DFT results

Task: estimate the PET-MAD-S 1.6 (machine-learned potential) result for Cu4SnBi (F-43m).
Answer: bulk modulus B 92 GPa

Task: estimate the TPSS result for In6BiSb2Te2Se (No. 12).
Answer: N(E) within ~0.4 eV of EF 0.382 states/eV per atom

Q: What does DFT (LDA) give for Mo2P3 (P-6m2) (+2.25% biaxial strain in the (0001) plane, other dimensions held)?
A: The N(E) within ~0.2 eV of EF is 0.223 states/eV per atom, the strain energy per atom is 16.20 meV/atom and the mean biaxial stress (tension positive) is 7.489 GPa.

Task: estimate the rVV10 result for Cu2Ga2S5 (P-3m1).
Answer: formation energy -0.51 eV/atom

Task: estimate the MACE-MPA-0 (machine-learned potential) result for LaPtBiO6 (P312).
Answer: Hill shear modulus 36.64 GPa, Hill-averaged Young's modulus 99.42 GPa, elastic stiffness c11 183.5 GPa, elastic stiffness c12 108.3 GPa, elastic stiffness c13 86.88 GPa and elastic stiffness c33 133.5 GPa

Experiment gives YVO4 (I41/amd) a volume of 13.28 Å³/atom (diffraction).
Task: estimate the DFT-PBEsol result for zircon-type yttrium orthovanadate.
Answer: mean atomic volume 13.1 A^3/atom

Q: What does DFT (LDA) give for ordered In0.25Ga0.25Al0.5As0.25P0.25Sb0.5 (No. 1) (remark: doubtful: it includes the strain energy of another functional's geometry)?
A: The formation energy is -0.21 eV/atom.

Task: estimate the DFT-HSE06 result for ordered In0.25Ga0.5Al0.25Sb (No. 38) (-3% biaxial strain in the (100) plane, other dimensions held).
Answer: calculated bandgap 0.86 eV